crystal	symmetry	case	observed	theory	remark	result
Sc2InAlGaN5	Cm	-	-	r2SCAN+D3(BJ)-ATM	doubtful: it includes the strain energy of another functional's geometry	energy of mixing from Sc2InAl2N5 and Sc2InGa2N5 in the C2/m structure 1.993 meV/atom
FrLuTe2	P6_3/mmc	-	-	GGA-PBEsol	-	static dielectric constant 14
Hg2Al3GaSe4	Cm	-	-	r²SCAN	-	mean electronic relative permittivity 6.219; long-wavelength refractive index (mean over directions) 2.494
RbHgScF6	P312	+2.4% axial strain along [11-20] at fixed cross-section	-	GGA-PBEsol	without LO-TO splitting	highest zone-center phonon frequency 465 cm-1
HgMg3S2Se2	Pmm2	-	-	MACE-MPA-0 (machine-learned potential)	-	volume 26 Å³/atom
FePt3	P4/mmm	-	FePt3 (Pm-3m): formation enthalpy = -82.6 kJ/mol (give or take 0.024)	rVV10	-	formation energy -0.2 eV/atom
CdZnGe2Sb4	I-4	-	-	PET-OMat-S (machine-learned potential)	-	shear modulus (Hill average) 16.27 GPa; Young's modulus (Hill average) 43.15 GPa; elastic constant C11 52.58 GPa; elastic constant C12 33.99 GPa; elastic constant C13 35.36 GPa; elastic constant C33 58.69 GPa
Cs2KMoBr6	Fm-3m	-	-	HSE	-	volume 38 Å³/atom
AgBSe2	Cc	-	-	HSE	-	calculated band gap 1.8 eV
CsNaSn2Cl6	R3	-	-	PET-MAD-S 1.6 (machine-learned potential)	-	formation energy -1.6 eV/atom
K2SrNi2S4	C2/m	-	-	HSE	-	net magnetic moment 0.4 μB/atom
TaV2W3	Amm2	-	-	GGA-PBEsol	-	lowest optical phonon at the zone centre (negative if imaginary) 138.0 cm⁻¹; electron-phonon coupling constant λ 0.364; electrons' mean free path at 300 K 9.338 nm
CuIr2	P-3m1	-	-	HSE	-	volume 13 Å³/atom
Mg3Au2In	P4/mmm	-	-	r2SCAN+SOC	-	formation energy -0.5 eV/atom
ordered ZrS1.5Se0.5	P3m1	keeping the Mo2S3Se lattice	-	TASK	-	density of states within about 0.2 eV of the Fermi level 0.342 states/eV per atom
LaPt2Au	P4/mmm	-	-	LDA	-	formation energy -0.7 eV/atom